Au2Pb (space group Fd-3m) / r2SCAN meta-GGA / volume: 22 Å³/atom; vs measured: volume = 20.75 Å³/atom (diffraction)
LaBiRu2O6 (space group R32), under an applied pressure of 7.5 GPa / CHGNet 0.3.0 (machine-learned potential) / volume: 12 Å³/atom
Ni2AuSn (space group F-43m) / WC / volume: 15 Å³/atom
WO3 (space group Cmcm) / MACE-MPA-0 (machine-learned potential) / volume: 14 Å³/atom; vs measured: WO3 (P21/c): volume = 13.22 Å³/atom (diffraction)
Ag4CuNiSn2 (space group Pm), -1.2% biaxial strain in the (010) plane / DFT (PBEsol) / volume: 16 Å³/atom
Na2SO (space group P31m), (0001)-plane biaxial strain: +1% / DFT (PBE) / volume: 18 Å³/atom
thallium hexachlorostannate (space group Fm-3m), (001)-plane biaxial strain: -1.2% / DFT-LDA / volume: 24 Å³/atom; vs measured: unstrained Tl2SnCl6 (Fm-3m): volume = 27.53 Å³/atom (diffraction)
orthorhombic copper germanium selenide (space group Imm2), (001)-plane biaxial strain: +0.5% / PET-OMat-S (machine-learned potential) / volume: 22 Å³/atom; vs measured: unstrained Cu2GeSe3 (Cc): volume = 21.48 Å³/atom (293 K, diffraction)